DFT results

Crystal & Symmetry & Case & Functional & Result & experimental value \\
\hline
intermetallic Au$_3$CuSn$_4$ & P2/m, monoclinic & -2% uniaxial strain parallel to [001] & r²SCAN & lattice constant a 5.482 Å; b 4.382 Å; c 7.270 Å; theoretical density 10.74 g/cm³; ⟨d$_{NN}$⟩ 2.746 Å; d$_{min}$(Sn–first shell) 2.750 Å & - \\
gallium aluminum arsenide Ga$_2$AlAs$_3$ & Cm, monoclinic & Cm ordered phase, 44% dissimilar pairs & GGA-PBE & lattice constant a 21.09 Å; b 4.063 Å; c 7.031 Å; theoretical density 4.573 g/cm³; ⟨d$_{NN}$⟩ 2.484 Å; angle between the a and c axes of the conventional cell 109.4 deg & - \\
tin silicide SnSi$_5$ & P3m1, trigonal & (0001) in-plane biaxial strain of -0.5% & GGA-PBE & lattice constant a 3.982 Å; c 9.868 Å; theoretical density 3.175 g/cm³; ⟨d$_{NN}$⟩ 2.398 Å; d$_{min}$(Sn–first shell) 2.521 Å; longest Sn–neighbour distance in the first coordination sphere 2.617 Å & - \\
GST124 (GeSb$_2$Te$_4$) & I-4m2, tetragonal & 3 GPa & GGA-PBEsol & lattice constant a 5.916 Å; c 11.61 Å; theoretical density 6.758 g/cm³; ⟨d$_{NN}$⟩ 2.908 Å & GeSb2Te4 (stable, layered, R-3m) at ambient pressure: density 6.467 g/cm³ (calculated from lattice parameters) \\
Ga2TeS & Ima2 & -0.75% biaxial strain in the (001) plane & GGA-PBE & lattice constant a 6.296 Å; b 7.539 Å; c 8.896 Å; theoretical density 4.705 g/cm³; ⟨d$_{NN}$⟩ 2.605 Å; d$_{min}$(S–first shell) 2.334 Å & - \\
intermetallic LaNiGa$_2$ & Cmmm, orthorhombic & - & LDA & lattice constant a 4.158 Å; b 17.25 Å; c 4.150 Å; theoretical density 7.519 g/cm³; ⟨d$_{NN}$⟩ 2.581 Å; d$_{min}$(Ni–first shell) 2.370 Å & - \\
Pb6 S5 Se1 & P-3m1, trigonal & (0001) in-plane biaxial strain of +1.2% & GGA-PBE & lattice constant a 4.321 Å; c 20.67 Å; theoretical density 7.366 g/cm³; ⟨d$_{NN}$⟩ 3.025 Å; d$_{min}$(S–first shell) 3.016 Å; longest S–neighbour distance in the first coordination sphere 3.020 Å & - \\
O3-NaScO2 & R-3m & - & GGA-PBEsol & lattice constant a 3.151 Å; c 16.23 Å; theoretical density 3.570 g/cm³; ⟨d$_{NN}$⟩ 2.201 Å; d$_{min}$(O–first shell) 2.127 Å; longest O–neighbour distance in the first coordination sphere 2.127 Å & a = 3.166, c = 16.27 Å (diffraction) \\
B2 NiGa & Pm-3m, cubic & - & GGA-PBE & lattice constant a 2.920 Å; theoretical density 8.562 g/cm³; ⟨d$_{NN}$⟩ 2.529 Å & a = 2.879 Å (β, CsCl type) \\
fluorite-type strontium chloride & - & - & GGA-PBEsol & lattice constant a 6.906 Å; theoretical density 3.196 g/cm³; ⟨d$_{NN}$⟩ 2.991 Å; d$_{min}$(Sr–first shell) 2.991 Å; longest Sr–neighbour distance in the first coordination sphere 2.991 Å & a = 7 Å (cubic), density 3.052 g/cm³ (fluorite, 300 K, X-ray density) \\
Cr1 Mo1 O5 S1 & Pm, monoclinic & (001) in-plane biaxial strain of -1.5% & PBE+D3(BJ) & lattice constant a 4.228 Å; b 6.102 Å; c 5.620 Å; theoretical density 3.205 g/cm³; ⟨d$_{NN}$⟩ 1.722 Å; d$_{min}$(S–first shell) 1.998 Å & - \\
PbSb2S2Te2 & R3m & - & rev-vdW-DF2 & lattice constant a 4.218 Å; c 38.21 Å; theoretical density 6.515 g/cm³; ⟨d$_{NN}$⟩ 2.915 Å & - \\